[PET-MAD-S 1.6 (machine-learned potential)] AgLaSeSO₈ (space group P3m1), biaxially strained by -1.2% in the (0001) plane: E(ε) − E(0) = 1.554 meV/atom, ⟨σ∥⟩ (tension positive) = -1.355 GPa
[r2SCAN+SOC] CaInSn intermetallic (space group P6₃/mmc) (remark: doubtful): density of states within about 0.2 eV of the Fermi energy = 0.316 states/eV per atom
[v2-sregTM] Co₃AsO₈ (space group R3̄m), under 20 GPa: magnetic moment = 0.17 μB/atom
[PET-MAD-S 1.6 (machine-learned potential)] In2Sb2Se3Te3 (space group Imm2): softest optical mode frequency at q = 0 (negative if unstable) = -55.11 cm-1
[HSE12s] Mg₆TeSe₅ (space group C2/m): calculated energy band gap = 1.70 eV
[rev-vdW-DF2] TiSe2 (space group P63/mmc): enthalpy of formation = -1.03 eV per atom
[DFT (r2SCAN)] aluminum selenide (AlSe₂) (space group P1), in the GaSe₂ lattice: B0 = 22 GPa
[r2SCAN+rVV10] lead tin zinc selenide (PbSnZnSe₃) (space group I4mm), under 4 GPa: calculated energy band gap = 0.00 eV
[PBEsol+DMFT] ordered Hf₀.₅Zr₀.₅IrCoIn (space group P4̄m2), biaxially strained by -1.6% in the (001) plane: largest long-lived d-shell local moment in the paramagnetic state = 0.773 Bohr magnetons, highest instantaneous on-site magnetic moment of the d electrons = 1.544 Bohr magnetons, quasiparticle mass renormalisation = 2.351
[hybrid DFT (HSE06)] ordered In₀.₅Al₀.₅P₀.₂₅As₀.₇₅ (space group Cmm2), biaxially strained by +1.5% in the (001) plane: calculated energy band gap = 1.64 eV
[LAK] InAlB2N4 (space group I-42m): calculated minimum vertical band gap = 3.451 eV
[hybrid DFT (HSE06)] rock-salt CdO, -1.5% uniaxial deformation along [001]: mean atomic volume = 13.1 Å^3/atom; vs expt.: unstrained CdO (Fm-3m): volume 12.95 Å³/atom (diffraction)
[SCAN+rVV10] gold silver antimonide (Au₅AgSb) (space group P4/mmm): calculated energy band gap = 0.00 eV
[r2SCAN+D3(BJ)] BaIn2O4 (space group R-3m), on the lattice of BaBi2O4: C33 = 136.1 GPa, C44 = 26.00 GPa, Poisson's ratio (Voigt–Reuss–Hill average) = 0.204
[SevenNet-l3i5 (machine-learned potential)] TiCu₇ intermetallic (space group P6̄m2): enthalpy of formation = 0.01 eV per atom
[DFT (r2SCAN)] Pd2Ge (space group P63/mmc): enthalpy of formation = -0.38 eV per atom